DFT results

crystal & symmetry & system & functional & remark & result & observed \\
\hline
Sr2CoB2O6 & C2/m & - & PET-OMat-S (machine-learned potential) & - & GH 42.68 GPa; modulus of elasticity (Hill average) 110.8 GPa; Hill-averaged Poisson ratio 0.298; longitudinal acoustic velocity (polycrystalline average) 5.752 km s⁻¹; vt (polycrystal) 3.083 km s⁻¹; Debye temperature (elastic) 449.9 K & - \\
Ga2Se3 (digallium triselenide) & P61 & (10-10) biaxial strain, ε∥ = +1%, ε⊥ = 0 & SG4 & - & computed minimum direct band gap 0.916 eV & unstrained Ga2Se3 (α, sphalerite, F-43m): smallest direct gap = 2.1 eV \\
Y2Pt2In & P4/mbm & (001) in-plane biaxial strain of -1.5% & r2SCAN & - & atomic volume 22 Å³/atom & - \\
Lu3CuO6 & P-1 & under uniaxial strain of +1.5% in the [010] direction & MACE-MPA-0 (machine-learned potential) & - & strain-induced change in total energy 2.303 meV per atom; σ_uniaxial (tensile > 0) 3.996 GPa & - \\
Cr3Fe3Ga2 & Pmmm & - & r2SCAN & doubtful: it includes the strain energy of another functional's geometry & enthalpy of formation 0.1 eV atom⁻¹ & - \\
Pb4Ga4GeS12 & P-421c & (001) in-plane biaxial strain of +3.6% & LDA & - & computed bandgap 2.3 eV & unstrained Pb4Ga4GeS12 (P-421c): band gap = 2.35 eV (optical spectrum) \\
NbCo4Ti5 & P4/mmm & external pressure of 9 GPa & HSE06 & - & mean density of states in a window of roughly ±0.2 eV centred on EF 0.374 states/eV per atom; near-EF spin polarization 20.06 %; largest local spin magnetic moment μ_spin 1.613 μ_B & - \\
CCl3F3Si & C2/m & external pressure of 3 GPa & rVV10 & without LO-TO splitting & highest-frequency Γ mode without LO–TO splitting 1150 cm-1 & - \\
Ba3ZrSn2O9 & P4/mmm & at 3 GPa & PBEsol & - & computed bandgap 1.8 eV & - \\
PbZnSeTe & Cc & - & HSE06 & - & computed minimum direct band gap 1.752 eV & - \\
CdHg2ZnTe4 & I-4 & (001) biaxial strain, ε∥ = +1.6%, ε⊥ = 0 & HSE06 & - & computed bandgap 0.7 eV & - \\
Mg3ZnSeS2Te & C2 & - & HSE06 & - & crystal density 3.379 g cm⁻³; average distance from each atom to its closest neighbor 2.485 angstrom; a 8.258 angstrom; lattice constant b 23.31 angstrom; lattice constant c 5.873 angstrom; β (conventional cell) 134.7 degrees & - \\
Mn2FePd9 & P-3m1 & - & HSE06 & - & computed bandgap 0.0 eV & - \\
AlPSnS & P3m1 & - & LDA & - & computed minimum direct band gap 0.493 eV & - \\
Mg4In4Ge & Cm & - & PET-OMAD-S (machine-learned potential) & - & atomic volume 22 Å³/atom & - \\
Ba2CuOsO6 & I4/m & (001) in-plane biaxial strain of -3% & r2SCAN & - & net magnetization 0.2 μB per atom & - \\
MgCdZnSe3 & P63mc & external pressure of 3 GPa & PBEsol & - & atomic volume 24 Å³/atom & - \\
Mg2Ta2O7 & C2/m & under uniaxial strain of -1.5% in the [100] direction & PBEsol & - & atomic volume 14 Å³/atom & - \\
Na2ZnSiSe4 & I-42m & - & PBEsol & - & atomic volume 26 Å³/atom & - \\
WCu8 & I4/mmm & fixed WNi8 cell & HSE06 & - & computed bandgap 0.0 eV & - \\
C10H12Sb2O4 & P-1 & - & r2SCAN+D3(BJ)-ATM & - & atomic volume 12 Å³/atom & - \\
SrSnS2 & R-3m & - & PBEsol & - & crystal density 4.391 g cm⁻³; average distance from each atom to its closest neighbor 2.940 angstrom; a 4.159 angstrom; lattice constant c 20.48 angstrom; d_min(Sn–any atom) 2.934 angstrom & - \\
Ni3Sb & P63/mmc & - & r2SCAN & - & atomic volume 13 Å³/atom & Ni3Sb (Pmmn): volume = 13.02 Å³/atom (diffraction) \\
C2H6Zn & P21/c & - & HSE06+D3 & - & lattice constant b 6.827 angstrom; crystal density 1.768 g cm⁻³; average distance from each atom to its closest neighbor 1.187 angstrom; β (conventional cell) 119.4 degrees; smallest first-neighbour distance of carbon 1.093 angstrom; maximum first-shell C–neighbour separation r_max 1.094 angstrom & b = 7.497 Å (single crystal, 150 K, single-crystal X-ray diffraction, on the paper's own axes) \\